Computed values

Na2BrCl (P4/mmm) was studied in DFT (PBEsol), where its density equals 2.795 g/cm³, its mean distance to the nearest neighbour equals 2.881 Å, its mean distance from Cl to its 6 nearest neighbours equals 2.883 Å and its mean distance from Br to its 6 nearest neighbours equals 2.883 Å.

A neutral missing Cl atom (v_Cl) (site 2 of 3) in Mg2Cl3Br (P3m1) (24-atom supercell) was studied in PBE+D3(BJ), where its calculated widest gap near the Fermi level equals 2.108 eV and its calculated gap between filled and empty levels equals 0.313 eV.

Within revTPSS, the (100) surface of Al3NAs2 (I-4m2) (9.4 Å thick film) is found to have an electron affinity of 4.29 eV.

Within PBE+D3(BJ), the (10-10) surface of ZnO (11.2 Å thick film) is found to have a calculated band gap of 0.95 eV. In experiments on bulk ZnO (P63mc), the band gap is 3.2 eV (300 K).

CsCNS (Pnma) was studied in PBE0@PBE, where its calculated smallest direct gap equals 6.165 eV.

A neutral missing Cl atom (v_Cl) in Ca3PCl3 (Pm-3m) (28-atom supercell) was studied in PBE0@PBE (remark: doubtful), where its calculated widest gap near the Fermi level equals 1.863 eV and its net spin moment of the cell equals 1 μB.

Within DFT (PBE), the (001) surface of rutile (TiO2) (4.5 Å thick film) is found to have a surface energy of 1.88 J/m². Measurements on TiO2 (rutile, P42/mnm) find a mean surface energy of 2.2 J/m² (surface enthalpy).

CaGaGeH (P3m1) was studied in r2SCAN meta-GGA, where its volume equals 17.5 Å³ per atom. As measured, it has a volume of 17.90 Å³/atom (diffraction).

anti-CdCl2-type Cs2O (R-3m) was studied in TPSS (remark: doubtful: it includes the strain energy of another functional's geometry), where its energy of formation equals -0.99 eV per atom. In the lab, Cs2O (R-3m) shows a formation enthalpy of -345.9 kJ/mol, or -1.195 eV/atom (298 K, thermochemical tables).

4H-NbSe2 (P-6m2) was studied in optB88-vdW (remark: doubtful: it includes the strain energy of another functional's geometry), where its energy of formation equals -0.86 eV per atom.

The (11-20) surface of Hg2ZnS2Se (P3m1) (8.3 Å thick film) was studied in MACE-MPA-0+D3(BJ) (machine-learned potential), where its surface energy equals 0.31 J/m².

Within DFT (PBEsol), the (100) surface of HfZrO4 (I-4m2) (8.0 Å thick film) is found to have an electron affinity of 2.85 eV.

A two-dimensional crystal of Hf3S3Te2Se was studied in DFT (PBEsol) (remark: doubtful: it includes the strain energy of another functional's geometry), where its energy of mixing from HfSTe and HfSSe as such sheets equals 6.005 meV/atom.

Within DFT (PBEsol), the (110) surface of CoCuAl2 (P4/mmm) (8.1 Å thick film) is found to have a mean distance to the nearest neighbour of 2.438 Å, a distance between the film's outermost nuclei of 6.232 Å and a shortest distance between two atoms of 2.354 Å.

NbMoB4 (Immm) was studied in DFT (PBEsol), where its density of states within about 0.4 eV of the Fermi level equals 0.380 states/eV per atom, its Drude plasma energy (mean over directions) equals 6.541 eV, its resistivity times mean free path, ρλ (mean over directions) equals 7.513 10⁻¹⁶ Ω m² and its energy of mixing from NbB2 and MoB2 in the P6/mmm structure equals -1.833 meV/atom.

Within DFT (PBE), the (10-10) surface of HfZr2CN2 (P-3m1) (8.4 Å thick film) is found to have a work function of 3.69 eV.